crystal & space group & case & functional & mean atomic volume [Å³ per atom] & expt. \\
\hline
SrO & P63/mmc, No. 194 & +1% biaxial strain in the (11-20) plane & rigid-ion Morse (force field) & 17.4 & unstrained SrO (Fm-3m): volume = 17.18 Å³/atom (diffraction) \\
ReNbZr2S8 & Imm2, No. 44 & - & rVV10 & 20.8 & - \\
Pb2Zn2Ba3Ge2 & Cm, No. 8 & - & BEEF-vdW & 32.7 & - \\
Pt2SSeTe2 & R3m & - & r²SCAN+rVV10 & 22.7 & - \\
RuCa4O6 & R-3c, No. 167 & -1.6% uniaxial strain along [0001] & r²SCAN & 12.7 & - \\
In2Al6AsPSb6 & Cm & -1.5% biaxial strain in the (001) plane & HSE06 & 28.0 & - \\
Sn3S5Se & P3m1 & - & rev-vdW-DF2 & 22.4 & - \\
AgAsF4 & Pmn21, No. 31 & - & GGA-PBEsol & 12.8 & - \\
LaAuCdAs2 & P3m1 & - & GGA-PBEsol & 23.4 & - \\
Ti2WGe3 & Amm2, No. 38 & - & PET-OMat-S (machine-learned potential) & 15.9 & - \\
AgRb4I5 & Immm, No. 71 & - & GGA-PBEsol & 42.9 & - \\
ordered In0.25Al0.75As & Pc, No. 7 & - & PET-OMat-S+D3(BJ) (machine-learned potential) & 24.1 & - \\